Compound & Method & Remark & Result & experimental value \\
\hline
HfS$_{2}$ (0001) [P$\bar{3}$m1]/GeSb$_{2}$Te$_{4}$ (0001) [R$\bar{3}$m] stack & r²SCAN+rVV10 with HSE06 band edges & - & valence offset (film less substrate) -1.88 eV; conduction offset (film less substrate) -0.258 eV & - \\
TiAl$_{3}$ (101) [I4/mmm] on a HfO$_{2}$ (111) [Fm$\bar{3}$m] substrate, coincidence cell 2 & r²SCAN+rVV10 & this method failed a lab check: work of separation & work of separation 1.37 J/m² & - \\
F-43m LiAlGe(110) on P42/mnm MgF2(110) & r²SCAN+rVV10 & - & work of separation 0.513 J/m²; shortest distance across 1.81 Å; interface dipole -0.0567 eV & - \\
Pa-3 MgTe2(110) on Fm-3m CaS(100) & r²SCAN+rVV10 & - & work of separation 0.361 J/m²; shortest distance across 2.52 Å; interface dipole 1.24 eV & - \\
PbO on PdS2 & r²SCAN+rVV10 & - & binding energy 13.7 meV/Å²; spacing 3.38 Å; interface dipole -0.224 eV & - \\
P6/mmm YSi2(11-20) on Pmn21 Ag3PSe4(010) & r²SCAN+rVV10 & this method failed a lab check: work of separation & work of separation 1.03 J/m² & - \\
HfO$_{2}$ (100) [P4$_{2}$/nmc] covered by AuZn (110) [Pm$\bar{3}$m] & r²SCAN+rVV10 with HSE06 band edges & this method failed a lab check: a barrier's change between two metals on one substrate & electron barrier 2.60 eV; hole barrier 3.70 eV & - \\
calcite-structured CaCO$_{3}$ (10$\bar{1}$4) with a Ni (001) overlayer & r²SCAN+rVV10 & this method failed a lab check: a work of adhesion's change between two substrates & work of separation 0.890 J/m²; work of adhesion (at most twice the metal's surface energy) 0.888 J/m²; contact angle 134 degrees & - \\
calcia & r²SCAN & - & volume 14 Å³ per atom & volume 13.91 Å³/atom (diffraction) \\
P-4m2 InGaAs2(100) [zincblende (110)] on Fm-3m MgO(100), fit 2 & r²SCAN+rVV10 with HSE06 band edges & - & valence offset (film less substrate) 1.69 eV; conduction offset (film less substrate) -4.44 eV & - \\
LuNbO$_{4}$ (010) [C2/c] on a GeSb$_{2}$Te$_{4}$ (0001) [R$\bar{3}$m] substrate & r²SCAN+rVV10 & - & work of separation 0.318 J/m²; shortest distance across 3.22 Å; interface dipole 0.211 eV & - \\
TiN (100) [Fm$\bar{3}$m] on an Ar (100) [Fm$\bar{3}$m] substrate & r²SCAN+rVV10 & - & shortest distance across 3.43 Å; interface dipole 0.243 eV & - \\